Simulation summary

zirconium(IV) sulfide [#225] / DFT-PBE (remark: without LO-TO splitting) / highest zone-center phonon frequency 257 cm-1; vs expt.: ZrS2 (1T trigonal, P-3m1): highest zone-centre phonon 334 cm⁻¹ (300 K, micro-Raman spectroscopy)